DFT results

With DD-RSH-CAM, we obtain for ordered Li₀.₅K₁.₅S in #115 a calculated energy band gap of 4.47 eV.
With HSE06+D3(BJ), we obtain for C₄S₆ in #14 a calculated minimum direct band gap of 2.355 eV.
Calculations on BaCl₂H in #10 with N12 yield a ΔHf of -1.87 eV atom⁻¹.
Calculations on TlPF4 in C2 with r²SCAN yield a density ρ of 4.751 g cm⁻³, an average nearest-neighbor distance ⟨dNN⟩ of 1.886 angstrom, a lattice parameter a of 8.281 angstrom, a unit-cell edge length b of 4.805 angstrom, a c lattice constant of 6.052 angstrom and a conventional unit cell angle β of 115.3 deg.
With r²SCAN-L, we obtain for CuMgZr₄ in #123 a volume of 21.2 Å3/atom.
Calculations on ordered Ge₀.₁Sn₀.₉ in #160 with GFN1-xTB (tight binding) (remark: without LO-TO splitting) yield a highest Γ-point phonon frequency of 226 cm-1.
Calculations on In₃N₂P in #119 with PET-OMAD-S (machine-learned potential) yield a lowest optical phonon frequency at Γ (imaginary shown as negative) of 67.84 cm-1.
With r²SCAN, we obtain for La₂S₂Se in #71 a highest Gamma-point phonon wavenumber of the calculated cell of 288.3 cm-1.
Calculations on Sr2PbO4 in I4/mmm (on the lattice of Sr2GeO4) with RS-DDH yield a calculated energy band gap of 3.69 eV. As measured, unstrained Sr2PbO4 (orthorhombic Pbam) has a band gap of 1.75 eV (powder, 300 K, UV-Vis diffuse reflectance).
Calculations on AsLuS₂ in #8 with PET-MAD-S 1.6+D3(BJ) (machine-learned potential) yield a lowest optical phonon frequency at Γ (imaginary shown as negative) of 57.82 cm-1.
With mBEEF, we obtain for CaS₂ in #15 a ΔHf of -1.49 eV atom⁻¹.
Calculations on AlN₃P₃Sb₅ in #156 (constrained to the In₅AlN₃P₃ lattice) with HSE06 yield a D(E) averaged from about 0.4 eV below to about 0.4 eV above EF of 0.284 states/eV per atom.